First-principles data

In the lab, FeSi (P213) shows a density of 6.17 g/cm³ and a = 4.489 Å (B20, 298 K). According to r²SCAN, naquite (iron monosilicide) has a calculated density of 6.524 g cm⁻³, an average nearest-neighbour interatomic distance of 2.257 Å, an a-axis lattice constant of 4.405 Å and an average distance from the Fe site to its 13 nearest neighbors of 2.519 Å.
According to PET-OMat-S (machine-learned potential), Gd1 Lu1 Te2 (#166) has an incompressibility of 58 GPa.
At the GFN1-xTB (tight binding) level, Al3 As2 P1 (#8) shows a V/N of 21.5 Å3/atom.
According to r²SCAN, Fe4 O9 Ti2 (#9) has a magnetic moment per atom of 0.00 μ_B/atom.
According to PET-OMat-S+D3(BJ) (machine-learned potential), Bi1 Sb1 Te3 (#8) (Cm-ordered, unlike-pair fraction 48%) has an energy per atom referenced to the Cm-ordered phase with 41% unlike pairs of 1.418 meV/atom.
In the lab, KO4I (I41/a) shows a density of 3.618 g/cm³ (tetragonal, H0_4) and a = 5.75, c = 12.63 Å (tetragonal). At the GGA-PBE level, tetragonal scheelite KO4I shows a calculated density of 3.425 g cm⁻³, an a-axis lattice constant of 5.864 Å, a lattice parameter c of 12.97 Å and an average distance from the K site to its 8 nearest neighbors of 2.893 Å.
According to vdW-DF, tetragonal diplatinum silicide (+3.6% (110) biaxial strain) (remark: doubtful: the differences between the cells may be largely numerical noise or rounding) has a minimum optical phonon frequency ω_min at the Γ point (imaginary modes negative) of 90.86 cm⁻¹.
At the GGA-PBEsol level, As1 B4 N1 P2 (#38) (at 4 GPa) shows a first-shell As bond distance (max.) of 2.018 Å and a relative change in volume ΔV/V0 of -2.141 %.
According to GGA-PBEsol, Co1 La2 Mn1 Si2 (#115) (uniaxially strained by +3.6% along [110], zero transverse strain) has a DOS near EF (about ±0.2 eV) of 0.895 states/eV per atom and a strain-induced change in total energy of 15.04 meV/atom.
At the revPBE level, Al1 N5 Sc2 Y2 (#8) shows a mh* (harmonic average over directions) of 0.542 m_e.
According to GGA-PBE, Co1 Fe6 Pt1 (#38) has a magnetic moment per atom of 2.24 μ_B/atom.
Experiment gives HfTiO4 (orthorhombic alpha-PbO2 type, disordered, Pbcn) a formation enthalpy of -2034 kJ/mol, or -3.513 eV/atom (powder, 298 K, oxide-melt solution calorimetry with tabulated oxide enthalpies). According to GGA-PBEsol, hafnium titanate (HfTiO4) (#88) has a formation energy per atom of -3.40 eV per atom.
According to GGA-PBEsol, Cd2 Mg1 (#12) (+2% (001) biaxial strain) has an a-axis lattice constant of 11.60 Å, a unit-cell parameter b of 3.180 Å, a lattice parameter c of 7.152 Å, a calculated density of 6.556 g cm⁻³, an average nearest-neighbour interatomic distance of 3.032 Å and a min. Cd–1NN distance of 3.021 Å.
According to PBE+D3(BJ), In1 Sb1 Se2 Te1 (#160) (cell parameters taken from BiSbSe2Te) (remark: without LO-TO splitting) has a highest Γ-point phonon frequency of 182 cm⁻¹.
At the GGA-PBEsol level, Ca1 Co2 O4 (#63) shows a calculated band gap Eg of 0.00 eV.
According to PBEsol+D3(BJ), Ge2 N2 O1 (#44) (uniaxial [010] strain of -1.5%) (remark: doubtful) has a mh* (harmonic average over directions) of 1.450 m_e.
According to GGA-PBEsol, BaSrHfZrO6 (Pmmm) (+2.25% shear strain between [001] and [010]) (remark: doubtful: the cells may differ in a second way, such as a distortion that only some of them made, so their differences needn't come from the stated change) has a calculated band gap Eg of 3.31 eV.
At the SevenNet-0 (machine-learned potential) level, Al2 Ni1 (#225) shows a formation energy per atom of -0.52 eV per atom.
At the PBEsol+D3 level, Cu1 H12 N2 O6 Si1 (#2) (remark: doubtful: it includes the strain energy of another functional's geometry) shows a formation energy per atom of -1.07 eV per atom.
At the GGA-PBE level, Sn2Si3 (Cm) (+1% biaxial strain in the (001) plane) shows a calculated band gap Eg of 0.27 eV.
According to GGA-PBE, an atomically thin sheet of C2 Co1 N2 S2 (uniaxial ΔL/L0 = +6% along the in-plane direction orthogonal to a shortest lattice vector) has a lateral strain ε_lat (in-plane) of -1.139 %.
Experimentally, unstrained NaScO2 (R-3m) has a volume of 11.77 Å³/atom (diffraction). According to rev-vdW-DF2, O3-NaScO2 (+4.5% (0001) biaxial strain) has a V/N of 12.5 Å3/atom.
At the PET-OMat-S (machine-learned potential) level, Al2 Ga4 N3 P3 (#6) shows a minimum optical phonon frequency ω_min at the Γ point (imaginary modes negative) of 64.28 cm⁻¹.
According to PET-MAD-S 1.6 (machine-learned potential), Hf2Si6C5Ge3 (P3m1) has a V/N of 14.5 Å3/atom.